Within SevenNet-l3i5 (machine-learned potential), hexagonal ScV2 [P6/mmm] (remark: without LO-TO splitting) is found to have a maximum zone-center phonon frequency (no LO-TO splitting) of 205 cm-1.

hexagonal CsFeI3 [P63/mmc] (spins ferromagnetic) was studied in DFT (PBEsol) (remark: without LO-TO splitting), where its maximum zone-center phonon frequency (no LO-TO splitting) equals 148 cm-1.

Within N12, Nb5W4Mo [P4/mmm] is found to have a V/N of 16.6 A^3/atom.

Within DFT (PBEsol), orthorhombic Ba2ScBiSn2O9 [Cmmm] (on the lattice of Ba2ScBiPb2O9) is found to have a strong optical absorption onset E_onset at 10 μm⁻¹ of 2.614 eV, a power reflection coefficient at 589 nm of 23.22 %, a refractive index at 589 nm of 2.860, a k at 589 nm of 0.010, a refractive index at 193 nm of 1.798 and a k at 193 nm of 1.006.

W4Ag [I4/m] was studied in r2SCAN meta-GGA, where its bulk modulus B equals 262 GPa.

cubic La6GdSe8 [Fm-3m] was studied in r2SCAN meta-GGA, where its net magnetic moment μ equals 0.48 Bohr magnetons per atom.

Within r2SCAN+rVV10, mitrofanovite Pt3Te4 is found to have a V/N of 23.8 A^3/atom. Measurements on it find a volume of 23.21 Å³/atom (diffraction).

orthorhombic carbon diselenide (CSe2) [Cmce] was studied in HSE06+BSE, where its median optical excitation energy equals 5.848 eV.

Within HSE06 hybrid DFT, orthorhombic Ca2AsN3 [Cmc21] is found to have a V/N of 15.1 A^3/atom.

Within rev-vdW-DF2, rhombohedral Sb2S2Se [R3m] is found to have a min. optical phonon freq. at Γ (imag. as negative) of 51.04 cm-1.

orthorhombic LaPdSi2 [Cmcm] (+1.5% biaxial strain in the (001) plane) was studied in DFT (PBEsol), where its V/N equals 19.5 A^3/atom.

Within r2SCAN meta-GGA, orthorhombic Si2CO6 [C222] is found to have a ΔH_f of -2.27 eV atom⁻¹.

Within HSE06 hybrid DFT, monoclinic ordered Zn0.5Hg0.5S [P21/m] is found to have a calculated E_g of 1.74 eV.

hexagonal SrAg4Zn [P-6m2] (+1% biaxial strain in the (0001) plane) was studied in r2SCAN meta-GGA, where its unit cell dimension a equals 5.821 Å, its cell length c equals 4.365 Å, its volumetric mass density equals 7.576 g/cm³, its average distance from each atom to its closest neighbor equals 2.845 Å, its smallest first-neighbour distance of zinc equals 2.734 Å and its maximum first-shell Zn–neighbour separation r_max equals 2.734 Å.

Within LAK, B2 PdIn (+3% biaxial strain in the (111) plane) is found to have a calculated E_g of 0.00 eV. Measurements on unstrained PdIn (B2, Pm-3m) find a band gap of 0 eV (a metal, no gap).

triclinic C3S8 [P-1] was studied in r2SCAN+D3(BJ), where its V/N equals 20.4 A^3/atom. Measurements on it find a volume of 20.98 Å³/atom (diffraction).

orthorhombic ZrIrSi [Pnma] was studied in PET-OMAD-S (machine-learned potential), where its relative energy vs. the P-62m polymorph equals -42.54 meV per atom.

Within HSE06 hybrid DFT, tetragonal RuPt [P4/mmm] (+1.12% shear strain between [001] and [100]) is found to have a calculated E_g of 0.00 eV.

monoclinic WNb2Ge2Si4 [C2/m] (+3% uniaxial strain along [001]) was studied in r2SCAN meta-GGA, where its maximum first-shell W–neighbour separation r_max equals 2.814 Å and its average Poisson strain equals -0.618 %.

Within DFT (PBEsol), rhombohedral PbAl2ZrO6 [R32] is found to have a ΔH_f of -2.62 eV atom⁻¹.

monoclinic GaHfZr2N4 [P2/m] (on the lattice of ScHfZr2N4) was studied in DFT (PBEsol), where its elastic Debye temperature θ_D equals 520.1 K.

Within vdW-DF2, monoclinic InSeS [C2/m] is found to have a V/N of 26.7 A^3/atom.

Within SevenNet-l3i5 (machine-learned potential), SrAl2SnO6 [P4/mmm] is found to have a min. optical phonon freq. at Γ (imag. as negative) of -229.5 cm-1.

Within HISS, tetragonal Sb2CrO2S3 [I4/mmm] (no spin) (remark: doubtful: it includes the strain energy of another functional's geometry) is found to have an energy relative to the FM-initialized state of 2829 meV per Cr atom.

Within HSE06 hybrid DFT, trigonal CsZnIrCl6 [P312] is found to have a calculated E_g of 3.91 eV.

Within r2SCAN meta-GGA, tetragonal MgPb4SSe4 [I4/m] is found to have a CBM effective mass of 0.22 m₀.

Within PBEsol+SOC, Ta3Ti3Ir2 [R32] is found to have a calculated E_g of 0.00 eV.

trigonal Sn3S3Se2Te [P3m1] (-1.6% biaxial strain in the (0001) plane) was studied in r2SCAN+rVV10 (remark: doubtful: the average over energy may be far from the value at the Fermi level itself, and can even change the other way), where its D(E) averaged from about 0.2 eV below to about 0.2 eV above E_F equals 0.138 states/eV per atom.

Within HSE06 hybrid DFT, tetragonal ordered Mo0.5W0.5Si2 [P4/nmm] (+1% biaxial strain in the (001) plane) is found to have a D(E) averaged from about 0.4 eV below to about 0.4 eV above E_F of 0.052 states/eV per atom.

monoclinic Cd4HgS2Te3 [Cm] was studied in SCAN0, where its calculated smallest direct gap equals 1.753 eV.

trigonal Ba2PbS3 [P-3m1] was studied in r2SCAN meta-GGA, where its volumetric mass density equals 5.180 g/cm³, its average distance from each atom to its closest neighbor equals 3.118 Å, its unit cell dimension a equals 4.448 Å, its cell length c equals 10.81 Å and its mean bond length between the Pb site and its 6 nearest neighbours equals 3.066 Å.

Within r2SCAN meta-GGA, monoclinic Sc2In2N3F3 [C2] (remark: doubtful) is found to have a hole conductivity effective mass (directional harmonic mean) of 2.470 m₀.